First-principles data

Task: estimate the PBEsol result for Cs2AgPbCl6 (space group I4/m).
Answer: DOS within ~0.4 eV of E_F 0.151 states/eV per atom

Task: estimate the PBEsol+DMFT result for a Cu substitutional on Fe (Cu(Fe)) (next to 4 Fe and 4 Ge) in inverse Heusler Fe2CoGe (25% Cu).
Answer: maximum dynamically screened moment of a d shell in the paramagnetic state 2.454 μ_B and maximum equal-time d-shell moment 2.668 μ_B

Q: What does r2SCAN+rVV10 give for a Li substitutional on Ga (Li(Ga)) in chalcopyrite copper gallium sulfide (1 in 8)?
A: The calculated maximum gap around the Fermi energy is 1.506 eV and the calculated HOMO-LUMO energy gap ΔE_HL is 0.000 eV.
In experiments on undoped CuGaS2 (chalcopyrite, I-42d), the band gap is 2.43 eV.

Task: estimate the HSE06 result for S substituting for As in In2AsSb (space group P4/nmm) (1 in 8).
Answer: ΔE_sub -0.31 eV

Task: estimate the r2SCAN result for Cs3CdH5 (space group #140).
Answer: calculated maximum gap around the Fermi energy 3.062 eV and calculated HOMO-LUMO energy gap ΔE_HL 3.062 eV

Q: What does HSE06 give for a (11-20)-oriented RaGaAs surface (space group #156) (8.7 Å film)?
A: The mean NN distance is 2.844 Å, the film thickness (nucleus to nucleus) is 6.819 Å and the minimum atomic pair distance r_min is 2.519 Å.

Q: What does r2SCAN+SOC give for a neutral N interstitial in C14 Laves phase Na2Ba (space group P63/mmc) (36-atom cell)?
A: The DOS within ~0.4 eV of E_F is 0.762 states/eV per atom.

Task: estimate the PBEsol result for a neutral missing Ga atom (v(Ga)) (site 2 of 4) in Ga8Al3 (space group #12) (44-atom cell, Ga-rich) (remark: doubtful).
Answer: E_form 0.16 eV